DFT-PBEsol predicts that rhombohedral NbCo₃Si₄ (#146) has a mean density of states in a window of roughly ±0.2 eV centred on E_F of 0.828 states/eV per atom, a polycrystalline shear modulus in the Voigt-Reuss-Hill approximation of 59.09 GPa, a VRH Young's modulus of 160.8 GPa, a c11 of 276.2 GPa, a c12 of 135.7 GPa and a c13 of 151.7 GPa. DFT (r2SCAN) gives Nb3Co2Cu (P-3m1) (-2% uniaxial strain along [11-20]) a mean density of states in a window of roughly ±0.2 eV centred on E_F of 0.795 states/eV per atom, an energy difference ΔE with respect to the unstrained lattice of 3.676 meV atom⁻¹ and a uniaxial stress (tension positive) of -4.144 GPa. BEEF-vdW gives TiVTaS6 (P3m1) (on the lattice of TiSnTaS6) (remark: doubtful: it relaxed to a cell whose proportions differ from the given one's by over 8%) a mean density of states in a window of roughly ±0.2 eV centred on E_F of 0.489 states/eV per atom, a spin polarisation near the Fermi level of 42.08 % and a max. atomic spin moment m_s of 1.217 μ_B. AM05 gives tetragonal CuNiSn₄ (#123) a mean density of states in a window of roughly ±0.2 eV centred on E_F of 0.357 states/eV per atom. GAM gives tetragonal TaRu₅Si₄ (#123) (-1.5% (110) biaxial strain) a mean density of states in a window of roughly ±0.2 eV centred on E_F of 0.339 states/eV per atom and a mean biaxial stress (tension positive) of -8.085 GPa. HISS+SOC gives tetragonal Mg₂GaSn (#139) a mean density of states in a window of roughly ±0.2 eV centred on E_F of 0.370 states/eV per atom and a mean magnitude of the group velocity on the Fermi surface of 13.84 10⁵ m/s. DFT-PBEsol predicts that rhombohedral Sr₃CuAg₂As₃ (#155) (under 6 GPa) has a mean density of states in a window of roughly ±0.2 eV centred on E_F of 0.193 states/eV per atom. DFT (r2SCAN) gives orthorhombic TaMoAsP (#44) a mean density of states in a window of roughly ±0.2 eV centred on E_F of 0.357 states/eV per atom, a mean magnitude of the group velocity on the Fermi surface of 5.030 10⁵ m/s, an intraband plasma frequency ω_p (isotropic average) of 4.098 eV and a ρ × λ (directional average) of 16.34 10⁻¹⁶ Ω m². DFT-PBEsol gives CrSnO2 (P63/mmc) a mean density of states in a window of roughly ±0.2 eV centred on E_F of 0.137 states/eV per atom, a spin polarisation near the Fermi level of 26.26 % and a max. atomic spin moment m_s of 2.551 μ_B. SCAN predicts that TiNi2Al (P63/mmc) has a mean density of states in a window of roughly ±0.2 eV centred on E_F of 0.656 states/eV per atom. LAK gives TiP (P-6m2) a mean density of states in a window of roughly ±0.2 eV centred on E_F of 0.295 states/eV per atom, a mean magnitude of the group velocity on the Fermi surface of 3.746 10⁵ m/s, a spin polarisation near the Fermi level of 15.49 % and a max. atomic spin moment m_s of 0.634 μ_B. WC predicts that orthorhombic Hf₃BN₂ (#71) (-2.25% (001) biaxial strain) has a mean density of states in a window of roughly ±0.2 eV centred on E_F of 0.252 states/eV per atom. DFT (LDA) predicts that Au2Cu3In (P-6m2) (on the lattice of Au2Ag3In) (remark: doubtful: a control may not isolate what it is meant to, or may not be quite as described) has a mean density of states in a window of roughly ±0.2 eV centred on E_F of 0.301 states/eV per atom. SCAN gives cubic Ag (#225) (+0.8% strain applied along the [111] axis) a mean density of states in a window of roughly ±0.2 eV centred on E_F of 0.255 states/eV per atom, a mean magnitude of the group velocity on the Fermi surface of 14.76 10⁵ m/s, an intraband plasma frequency ω_p (isotropic average) of 9.357 eV, an in-plane Drude plasma frequency of 9.367 eV, a bare c-axis plasma frequency ω_p,c of 9.337 eV and a ρ × λ (directional average) of 8.447 10⁻¹⁶ Ω m². Experimentally, unstrained Ag (Fm-3m) has a plasma energy of 9.12 eV (Drude model) and a plasma energy of 9.01 eV (from infrared optical properties). OFR2 predicts that tetragonal TaIr₂Cu (#139) (+0.8% (001) biaxial strain) has a mean density of states in a window of roughly ±0.2 eV centred on E_F of 0.503 states/eV per atom, a mean magnitude of the group velocity on the Fermi surface of 5.401 10⁵ m/s, an energy difference ΔE with respect to the unstrained lattice of 1.083 meV atom⁻¹ and a mean biaxial stress (tension positive) of 1.698 GPa. DFT-PBEsol predicts that Ba2CaNbO6 (C2/m) (-1.5% uniaxial strain along [100]) has a mean density of states in a window of roughly ±0.2 eV centred on E_F of 0.964 states/eV per atom, an energy difference ΔE with respect to the unstrained lattice of 1.468 meV atom⁻¹ and a uniaxial stress (tension positive) of -2.127 GPa.